First-principles data

Formula; Symmetry; Case; Method; Remark; Result; experiment
trigonal Al₃Ti₃Si₂C₄; P-3m1; neutral aluminum on the silicon site (AlSi), 48-atom cell; r2SCAN; -; mean radial displacement of the defect's first coordination shell (positive outward) 0.014 Å; -
tetragonal Zn₅PdPt₄; P4/mmm; (1 0 1) facet, 11.2 Å film; HSE06; doubtful: it includes the strain energy of another functional's geometry; surface energy per unit area 1.77 J m⁻²; -
La3IrO7; Cmcm; -; r2SCAN; -; "average DOS within approximately ±0.4 eV of the Fermi level 0.219 states/eV per atom; spin polarization near EF -77.81 %; largest local magnetic moment (spin contribution) 0.955 μ_B"; -
rhombohedral Ni₂Co₃Ru₂; R3m; copper substitutional on ruthenium (CuRu) (next to 6 Co and 6 Ru), 12.5% Cu; PBEsol; -; "average DOS within approximately ±0.4 eV of the Fermi level 1.399 states/eV per atom; spin polarization near EF -29.51 %; total spin magnetic moment of the cell 22.12 μ_B; largest local magnetic moment (spin contribution) 1.633 μ_B"; -
cubic double perovskite NbAlSr₂O₆; -; indium substitutional on niobium (InNb), 1 in 4; r2SCAN; -; energy of substitution 9.09 eV; -
trigonal Al₉PtMoW; P312; tin substitutional on aluminum (SnAl) (site 4 of 4), 1 in 27; r²SCAN+rVV10; doubtful: it includes the strain energy of another functional's geometry; energy of substitution 1.22 eV; -
tetragonal Pd₆PtCr; P4/mmm; gallium substitutional on platinum (GaPt), 1 in 4; rev-vdW-DF2; doubtful; total spin magnetic moment of the cell 9.754 μ_B; -
Co3Si; Pm-3m; (311) surface, 10.4 Å film; r2SCAN; -; "mean nearest-neighbour distance 2.284 Å; z_max − z_min of the slab's atomic positions 8.872 Å; separation of the closest pair of atoms 2.240 Å"; -
rhombohedral Sn₆GaIn₈; R-3; (0001) facet, 12.7 Å film; LDA; -; electron work function 4.03 eV; -
cubic ReInBa₂O₆; Fm-3m; -; PBEsol; -; a-axis length 8.203 Å; a = 8.258 Å
cubic ZnNi₇; Fm-3m; neutral zinc on the nickel site (ZnNi) (next to 10 Ni and 2 Zn), 32-atom cell, Ni-rich; MACE-MPA-0 (machine-learned potential); -; formation energy 0.06 eV; -
TaVW4; P4/mmm; neutral Ta-on-W antisite (next to 4 Ta, 1 V and 9 W), 24-atom cell; r2SCAN; -; average DOS within approximately ±0.4 eV of the Fermi level 0.543 states/eV per atom; -
monoclinic SnGe₆Se₃Te₄; Cm; -; r2SCAN; -; "a-axis length 7.733 Å; lattice constant b 4.125 Å; c 23.86 Å"; -
monoclinic Al₅Cu₇Zr; Cm; neutral vacant aluminum site (VAl) (next to 4 Al, 6 Cu and 2 Zr), 26-atom cell, from the pure elements; PBEsol; -; formation energy 2.38 eV; -
monoclinic H₄CoO₂Br₂; C2/m; -; r2SCAN; -; largest local magnetic moment (spin contribution) 2.575 μ_B; -
orthorhombic Cr₄ZnCuS₈; F222; neutral copper on the sulfur site (CuS) (next to 3 Cr and 1 Cu), 28-atom cell; PBEsol; -; "average DOS within approximately ±0.4 eV of the Fermi level 0.247 states/eV per atom; spin polarization near EF 83.48 %; total spin magnetic moment of the cell 22.97 μ_B; largest local magnetic moment (spin contribution) 2.705 μ_B"; -
monoclinic ordered Hf₁.₅Zr₁.₅Fe₄In; Cm; -; HSEsol; -; calculated energy band gap 0.00 eV; -
tetragonal Zn₂Mg₂Sr; I4/mmm; (1 0 0) facet, 13.3 Å film; HSEsol; doubtful: it includes the strain energy of another functional's geometry; surface energy per unit area 0.80 J m⁻²; -
tetragonal Nb₂TaC₃; P4/nmm; (1 0 0) facet, 4.7 Å film; HISS+SOC; -; average DOS within approximately ±0.2 eV of the Fermi level 0.368 states/eV per atom; -
tetragonal Pt₄BaSi₄; I4/m; -; optPBE-vdW; doubtful: it includes the strain energy of another functional's geometry; E_f -0.75 eV per atom; -
triclinic ordered PbSnS₁.₅Te₀.₅; P-1; (1 0 0) facet, 13.8 Å film; PBEsol; doubtful: the cells may differ in a second way, such as a distortion that only some of them made, so their differences needn't come from the stated change; E_vac − E_CBM 4.30 eV; -
orthorhombic Zn₄AuIr₂; Cmmm; cadmium substitutional on zinc (CdZn) (11-fold site), 1 in 16; PBEsol; -; energy of substitution 0.62 eV; -
monoclinic Zn₂CdSTeSe; Cm; -; mTASK; -; average electron effective mass 0.18 m0; -
triclinic Ta₃S₅; P1; arsenic substitutional on sulfur (AsS) (site 7 of 10), 1 in 20; PET-MAD-S 1.6 (machine-learned potential); -; energy of substitution 2.00 eV; -